Calculated properties

Sn₆AuCu₃ in R3̄m by r2SCAN meta-GGA => volume 21.5 Å³/atom
SnPt₇ in Fm3̄m by HSE03 => volume 15.7 Å³/atom
LuI3 in P63/m by HSE06+D3 => volume 46.7 Å³/atom
FeB4 in Pnnm, -1.5% biaxial strain in the (001) plane by DFT (PBEsol) => volume 6.9 Å³/atom; vs experiment: unstrained FeB4 (Pnnm): volume = 7.28 Å³/atom (diffraction)
V4GaGeC2 in P-6m2 by DFT (PBEsol) => volume 11.6 Å³/atom
cuprous chromite in P6₃/mmc, ε_biax = +1.5% in the (0001) plane by rigid-ion Morse (force field) => volume 11.5 Å³/atom; vs experiment: unstrained CuCrO2 (P63/mmc): volume = 10.92 Å³/atom (diffraction)
MnMo₂Hf in F4̄3m by PET-OMat-S (machine-learned potential) => volume 15.6 Å³/atom
TaZrHfS₆ in P3m1 by rev-vdW-DF2 => volume 21.1 Å³/atom